First-principles data

formula & symmetry & case & method & remark & result & experiment \\
\hline
copper zinc tin sulphide & No. 82 & - & PBE0 & - & theoretical min. direct gap 2.10 eV & - \\
CeN & Fm-3m & - & r²SCAN0 & - & theoretical bandgap 1.6 eV & band gap = 0 eV (a metal, no gap) \\
CoPS3 & C2/m & - & HSE06+D3 & D3 may have made this false & V/N 18 Å³ per atom & - \\
alpha-Ta5Si3 & I4/mcm & - & r²SCAN & - & V/N 16 Å³ per atom & volume = 15.76 Å³/atom (diffraction) \\
zinc-blende GaN & F-43m & - & vdW-DF2 & without LO-TO splitting & top zone-centre optical mode 485 1/cm & highest zone-centre phonon = 552 cm⁻¹ \\
GdRu₂ & No. 194 & - & vdW-DF3-opt2 & - & total magnetic moment per atom 2.3 μB/atom & saturation moment per atom = 2.1 μB (MgZn2 type, 0 K) \\
B2 ScAg & - & - & RPBE & - & ΔH_f -0.3 eV atom⁻¹ & formation enthalpy = -52.5 kJ/mol \\
Bi₇O₅F₁₁ & No. 5 & - & HSE & it relaxed far from the starting structure & a 13.610 Å; lattice parameter b 5.613 Å; unit-cell parameter c 9.197 Å; unit-cell angle β 96.02 degrees & a = 13.524, b = 5.529, c = 9.189 Å (293 K, powder X-ray diffraction, on the paper's own axes) \\
Sc₅Ge₃ & No. 193 & - & GGA-PBEsol & - & ΔH_f -0.9 eV atom⁻¹ & - \\
Ho-211 (BaHo₂CuO₅) & - & - & r²SCAN+rVV10 & - & V/N 13 Å³ per atom & volume = 13.67 Å³/atom (diffraction) \\
tetragonal dimanganese boride & - & - & GGA-PBE & in its own antiferromagnetic order & total magnetic moment per atom 0.0 μB/atom & - \\
2-manganese tetraphosphide & No. 2 & - & r²SCAN & - & total magnetic moment per atom 0.0 μB/atom & - \\
3C-carborundum & - & - & r²SCAN+D3 & - & a 4.342 Å & a = 4.349 Å (β (cubic)) \\
SnGeS₃ & No. 14 & - & B3LYP & it relaxed far from the starting structure & a 11.250 Å; lattice parameter b 11.402 Å; unit-cell parameter c 7.001 Å; unit-cell angle β 97.47 degrees & b = 10.22, c = 6.873 Å (on the paper's own axes) \\
γ-TiAl & P4/mmm & - & vdW-DF3-opt2 & - & ΔH_f -0.4 eV atom⁻¹ & formation enthalpy = -72.7 kJ/mol, or -0.377 eV per atom \\
argyrodite (Ag₈GeS₆) & - & structure relaxed at the r²SCAN level & LC-ωPBE & - & theoretical bandgap 6.4 eV & band gap = 1.39 eV (single crystal, photocurrent quantum yield spectra) \\